Calculated properties

GeSb₂Se₄ (I4̄m2), at 0.5 GPa / PBE / volume per atom: 26 Å3/atom
Cd₄YSbO₄ (P4/mmm) / SevenNet-l3i5 (machine-learned potential) / volume per atom: 19 Å3/atom
Ga₂ScN₃ (P3m1) / PET-OMat-S (machine-learned potential) / volume per atom: 13 Å3/atom
MoFe₆Sr₄O₁₆ (Fmm2) / PBE+U / volume per atom: 19 Å3/atom
VMnSr₂O₆ (P4/mmm) / PBEsol / volume per atom: 11 Å3/atom
β-Sn (I41/amd) / PBE / volume per atom: 28 Å3/atom [expt.: volume = 27.05 Å³/atom (diffraction)]
VAgIn2P7 (P21/m) / PBE / volume per atom: 21 Å3/atom
antimony selenide iodide (SbSeI) (Pnma), +2.4% equibiaxial strain in (100) / PET-OMAD-S+D3(BJ) (machine-learned potential) / volume per atom: 29 Å3/atom [expt.: unstrained SbSeI (Pnma): volume = 31.15 Å³/atom (diffraction)]
ordered CdTe₀.₇₅Se₀.₂₅ (P4̄3m), +3% equibiaxial strain in (111) / Stillinger-Weber (force field) / volume per atom: 34 Å3/atom
Sn₂Ni₂CuAu₃ (Amm2), -3.6% [100] uniaxial strain / PBEsol / volume per atom: 16 Å3/atom
PdCoSi₂ (P2₁), +3% equibiaxial strain in (100) / r2SCAN / volume per atom: 13 Å3/atom
tungsten disulphide (WS₂) (P6₃/mmc), -1% equibiaxial strain in (0001) / PBE+D3(BJ) / volume per atom: 17 Å3/atom [expt.: unstrained WS2 (P63/mmc): volume = 17.68 Å³/atom (diffraction)]